DFT results

compound	space group	case	functional	remark	result	experiment
zinc-blende GaSb	F-43m	-	r2SCAN+D4	without LO-TO splitting	highest zone-center phonon frequency 227 cm-1	highest zone-centre phonon 226 cm⁻¹ (by Raman scattering, on a bulk sample)
cadmium antimonide CdSb	No. 61	-	r2SCAN	-	elastic constant C44 15.1 GPa; elastic constant C66 23.5 GPa	-
lacunar spinel GaMo4S8	No. 216	-	r2SCAN+D3	-	formation energy -0.9 eV/atom	-
Mn3Sn	P63/mmc	-	PBE	-	spin moment of Mn 2.57 μB	ordered moment 3 μB (hexagonal, AB-stacked breathing kagome, for Mn, neutron diffraction)
orthorhombic LaScO3	No. 62	-	r2SCAN	-	cohesive energy 7.12 eV per atom	-
samarium aluminum oxide SmAlO3	No. 62	-	LDA	-	isotropic shear modulus 123 GPa; isotropic Young's modulus 308 GPa; isotropic Poisson's ratio 0.251; elastic constant C11 312 GPa; elastic constant C12 108 GPa; elastic constant C13 132 GPa	shear modulus 123 GPa (perovskite, isotropic aggregate)
Na2SrGeS4	R3c	-	optB86b-vdW	-	volume 23 Å³/atom	volume 23.15 Å³/atom (296 K, diffraction)
marcasite FeTe2	Pnnm	on the r2SCAN structure	r2SCANh	-	calculated band gap 1.1 eV	band gap 0.92 eV (marcasite, polycrystal, thermal gap, from data above 600 K)
Rb3Ta2AsS11	No. 9	-	revPBE	it relaxed far from the starting structure	formation energy -0.8 eV/atom	-
YCd4O(BO3)3	No. 8	-	HSE06+D3	-	formation energy -2.1 eV/atom	-
titanite-type CaSi2O5	No. 15	-	vdW-DF-cx	-	isotropic shear modulus 59.5 GPa; isotropic Young's modulus 160 GPa; isotropic Poisson's ratio 0.343; elastic constant C11 262 GPa; elastic constant C12 86.4 GPa; elastic constant C13 90.1 GPa	-
L21 Ni2VGa	-	-	rev-vdW-DF2	-	spin moment of Ni 0.00 μB; spin moment of V 0.00 μB	-
MoI2	Cmce	-	vdW-DF-cx	-	lattice constant a 15.751 Å; lattice constant b 12.546 Å; lattice constant c 12.530 Å	a = 15.803, b = 12.562, c = 12.562 Å (diffraction, on the paper's own axes)
CsCl-type ScIr	-	-	vdW-DF-cx	-	net magnetic moment 0.0 μB/atom	-
wulfenite (PbMoO4)	-	-	r2SCAN+rVV10	-	bulk modulus 80 GPa	bulk modulus 64 GPa (scheelite, single crystal, single-crystal x-ray diffraction up to 4 GPa)
barium manganese oxide BaMnO3	No. 186	-	RPBE	-	highest phonon at Γ with LO-TO splitting 634 cm⁻¹	-